According to HSE06, C10H12N6O4S2 (P-1) has a calculated band gap of 4.43 eV.

According to r2SCAN, CaY5S6 (C2/m) has an Y 4d orbital occupancy per atom of 2.2, a S 3p orbital occupancy per atom of 4.8 and a DOS-weighted average of E − E_F over occupied S 3p states of -5.45 eV.

According to r2SCAN, Gd2Fe17N3 (R-3m) has a mean Bader charge on gadolinium atoms of 1.64 e, a mean Bader charge on iron atoms of 0.07 e and a mean Bader charge on nitrogen atoms of -1.51 e.

According to r2SCAN, CsNaNbOF5 (Pbcn) has an average volume per atom of 17.2 Å³ per atom. As measured, it has a volume of 17.12 Å³/atom (153 K, diffraction).